According to PBE0+D3(BJ)-ATM, InGa3Se3S (P3m1) (+4.5% uniaxial strain along [1-100], other dimensions held) has a calculated E_gap of 1.64 eV.

According to DFT (PBE), beta-Si3N4 (P63/m) (started as P63) has an ε(0) of 8.2. Experimentally, it has a static permittivity of 7.9 (ceramic, hot-pressed, at 10 GHz).

At the r²SCAN+rVV10 level, InB2Sb3 (Fmm2, #42) shows a density ρ of 5.385 g/cm³, an average nearest-neighbour interatomic distance of 2.238 angstrom, a unit-cell parameter a of 7.330 angstrom, a b of 12.19 angstrom, a c-axis lattice parameter of 6.926 angstrom and a mean distance d_avg of the 2 nearest atoms from the Sb site of 2.163 angstrom.

According to GFN1-xTB (tight binding), GaAs (-3% biaxial strain in the (001) plane) has an E_strain of 12.12 meV atom⁻¹ and a mean biaxial stress (tension positive) of -2.816 GPa.

According to HSE06 hybrid DFT, chalcopyrite CuInSe2 (I-42d, #122) (+2.4% uniaxial strain along [110], other dimensions held) has a calculated Eg (direct) of 0.665 eV. In the lab, unstrained CuInSe2 (chalcopyrite, I-42d) shows a band gap of 1.05 eV (direct).

At the DFT (PBE) level, AgP3 (Pm-3m, #221) shows a heat of formation of 0.76 eV/atom. When AgP3 (phase not stated) is measured, the formation enthalpy is -16.6 kcal/mol (298 K).

At the DFT-LDA level, WMoS2Se2 (P-6m2) (-0.5% uniaxial strain along [1-100]) shows an atomic volume of 18.1 Å^3/atom.

At the r2SCAN meta-GGA level, fluorite SiO2 shows an atomic volume of 7.8 Å^3/atom. When SiO2 (P3221) is measured, the volume is 13.03 Å³/atom (diffraction).

According to DFT (PBE), Hf4CN3 (Cmmm) (+1% biaxial strain in the (001) plane) has an atomic volume of 12.1 Å^3/atom.

At the rev-vdW-DF2 level, VReS2Te2 (P-6m2, #187) (-1.5% biaxial strain in the (0001) plane) shows an atomic volume of 19.8 Å^3/atom.

At the GW (G0W0 from PBE) level, antifluorite K2S shows a calculated E_gap of 4.00 eV.

According to DFT (PBEsol), ZrNb2MoN4 (P3m1, #156) (on the lattice of ZrW2MoN4) has an average DOS within approximately ±0.2 eV of the Fermi level of 0.280 states/eV per atom.

At the DFT (PBE) level, wurtzite CdTe (P63mc, #186) (started as Cmc21) shows a density ρ of 5.552 g/cm³, an average nearest-neighbour interatomic distance of 2.855 angstrom, a unit-cell parameter a of 4.658 angstrom, a c-axis lattice parameter of 7.639 angstrom and a smallest separation between any cadmium atom and another atom of 2.855 angstrom. Experimentally, it has a density of 5.9 g/cm³ (wurtzite, 300 K) and a = 4.57, c = 7.47 Å.

At the optB88-vdW level, TiNb3Al2C2 (P-3m1, #164) shows an average DOS within approximately ±0.4 eV of the Fermi level of 0.378 states/eV per atom.

According to LDA (VWN), L10 FePt (P4/mmm, #123) has a net magnetic moment μ of 1.57 μ_B/atom. As measured, it has a net moment of 1.7 μB/atom.

According to DFT (PBE), Pt2GeSi (Pmm2) (on the lattice of Ni2GeSi) has an average DOS within approximately ±0.2 eV of the Fermi level of 0.104 states/eV per atom.

At the DFT (PBEsol) level, EuPbSeTe (R3m, #160) (+1.5% biaxial strain in the (0001) plane, other dimensions held) shows a maximum site-projected spin moment of 6.619 Bohr magnetons, an E_strain of 3.694 meV atom⁻¹ and a mean biaxial stress (tension positive) of 1.403 GPa.

At the DFT (PBEsol) level, SrTiO3 (R3m, #160) (on the lattice of BaTiO3) (remark: doubtful) shows an electron effective mass m* of 1.13 m0. As measured, SrTiO3 (Pm-3m) has an electron mass of 1.8 mₑ (roughly, a density-of-states mass, at light doping, below 9 K, from the electronic specific heat, on Nb-doped single crystals).

According to DFT-LDA, Ge2SeTe (P4/mmm, #123) has a G_VRH of 49.95 GPa, a Young's modulus (Voigt–Reuss–Hill average) of 118.7 GPa, a C11 of 129.0 GPa, a C12 of 61.28 GPa, a C13 of 1.25 GPa and a C33 of 185.1 GPa.

At the PET-OMAD-S (machine-learned potential) level, Pt4Si3Ge (Pm, #6) (-1.5% biaxial strain in the (001) plane) shows an atomic volume of 15.0 Å^3/atom.

According to PET-MAD-S 1.6 (machine-learned potential), SnGe9 (Imm2, #44) has a heat of formation of 0.02 eV/atom.

At the DFT (PBEsol) level, CsGeI3 (R3m) (+1% biaxial strain in the (11-20) plane) shows a calculated E_gap of 0.77 eV. When unstrained CsGeI3 (R3m) is measured, the band gap is 1.63 eV.

According to DFT (PBEsol), BaAl2TiO6 (R32, #155) (remark: doubtful) has an orientationally averaged effective hole mass (harmonic average) of 0.969 m0.

At the DFT (PBEsol) level, NaI (Fm-3m) shows an atomic volume of 32.7 Å^3/atom. As measured, NaI (Fm-3m) has a volume of 33.90 Å³/atom (diffraction).